{"compound": "B₂O₂S", "space_group": "R3, #146", "method": "PBE", "cell volume per atom [Å^3/atom]": 26}
{"compound": "Zn2NI", "space_group": "I-42d", "method": "r²SCAN", "cell volume per atom [Å^3/atom]": 20}
{"compound": "KNiBrCl₂", "space_group": "P4/mmm, #123", "method": "r2SCAN+U+rVV10", "cell volume per atom [Å^3/atom]": 24}
{"compound": "Rb₂AuGaCl₆", "space_group": "Fm3̄m, #225", "method": "r2SCAN+rVV10", "cell volume per atom [Å^3/atom]": 26}
{"compound": "NbSeSCl₂", "space_group": "Cm, #8", "method": "r2SCAN+rVV10", "cell volume per atom [Å^3/atom]": 22}
{"compound": "HfZr₂I₆", "space_group": "C2/m, #12", "method": "r2SCAN+rVV10", "cell volume per atom [Å^3/atom]": 32}
{"compound": "TlAgCdSe₂", "space_group": "P3m1, #156", "method": "r2SCAN+rVV10", "cell volume per atom [Å^3/atom]": 27}
{"compound": "Ta5W2Re", "space_group": "I4/mmm", "system": "no spin", "method": "r²SCAN", "cell volume per atom [Å^3/atom]": 17}
{"compound": "VWB₃", "space_group": "Cmcm, #63", "method": "PBE", "cell volume per atom [Å^3/atom]": 9}
{"compound": "Chevrel phase EuMo₆S₈", "method": "PBE", "cell volume per atom [Å^3/atom]": 19, "experiment": "volume 18.62 Å³/atom (112 K, diffraction)"}
{"compound": "Au₂BrCl", "space_group": "C2/m, #12", "method": "r2SCAN+rVV10", "cell volume per atom [Å^3/atom]": 25}
{"compound": "calcium pentafluoroaluminate (CaAlF₅)", "space_group": "C222₁, #20", "method": "PBE", "cell volume per atom [Å^3/atom]": 13, "experiment": "CaAlF5 (C2/c): volume 13.09 Å³/atom (diffraction)"}
{"compound": "BiTeI", "space_group": "Pnma", "method": "vdW-DF3-opt2", "cell volume per atom [Å^3/atom]": 36}
{"compound": "thallium cobalt trichloride (TlCoCl₃)", "space_group": "P6₃/mmc, #194", "method": "r2SCAN+U+rVV10", "cell volume per atom [Å^3/atom]": 24}
{"compound": "caesium hexafluorogermanate (Cs₂GeF₆)", "space_group": "Fm3̄m, #225", "method": "r²SCAN", "cell volume per atom [Å^3/atom]": 20, "experiment": "volume 20.18 Å³/atom (diffraction)"}
{"compound": "ZnFe₄F₁₄", "space_group": "C2, #5", "method": "r2SCAN+U", "cell volume per atom [Å^3/atom]": 15}
{"compound": "Hg2CdTe3", "space_group": "Cmc21", "method": "r2SCAN+rVV10", "cell volume per atom [Å^3/atom]": 35}
{"compound": "HgI2", "space_group": "Pnma", "method": "r2SCAN+D4", "cell volume per atom [Å^3/atom]": 41, "experiment": "HgI2 (P42/nmc): volume 39.67 Å³/atom (200 K, diffraction)"}
{"compound": "cubic perovskite AgMgF3", "space_group": "Pm-3m", "method": "PBE", "cell volume per atom [Å^3/atom]": 13}
{"compound": "bismuthyl iodide (BiOI)", "space_group": "R3̄m, #166", "method": "r2SCAN+rVV10", "cell volume per atom [Å^3/atom]": 25, "experiment": "BiOI (P4/nmm): volume 24.34 Å³/atom (295 K, diffraction)"}
{"compound": "KPa(BO₃)₂", "space_group": "R3̄, #148", "method": "r2SCAN+rVV10", "cell volume per atom [Å^3/atom]": 14}
{"compound": "CoRh2Ir2", "space_group": "I4/mmm", "method": "r²SCAN", "cell volume per atom [Å^3/atom]": 13}
{"compound": "VNi₂Ru", "space_group": "P4/mmm, #123", "method": "r²SCAN", "cell volume per atom [Å^3/atom]": 12}
{"compound": "hafnium(IV) selenite (Hf(SeO₃)₂)", "space_group": "P2₁/c, #14", "method": "r2SCAN+rVV10", "cell volume per atom [Å^3/atom]": 15}
{"compound": "Be₂PdS₃", "space_group": "P4̄m2, #115", "method": "HSEsol", "cell volume per atom [Å^3/atom]": 15}
{"compound": "SrBeSi₂N₄", "space_group": "P6̄2c, #190", "method": "PBE", "cell volume per atom [Å^3/atom]": 12}
{"compound": "Li17Sr2", "space_group": "R-3m", "method": "PBEsol", "cell volume per atom [Å^3/atom]": 24}
{"compound": "CsNaZrO₃", "space_group": "Cmcm, #63", "method": "r2SCAN+rVV10", "cell volume per atom [Å^3/atom]": 17}
{"compound": "Zr5SnBi2", "space_group": "C2/c", "method": "PBE", "cell volume per atom [Å^3/atom]": 24}
{"compound": "Gd2MgIrO6", "space_group": "P21/c", "method": "r²SCAN", "cell volume per atom [Å^3/atom]": 12}
{"compound": "Sr₂CrMoO₆", "space_group": "C2/m, #12", "method": "r2SCAN+U", "cell volume per atom [Å^3/atom]": 12}
{"compound": "Li4SnS4", "space_group": "I222", "method": "r²SCAN", "cell volume per atom [Å^3/atom]": 20}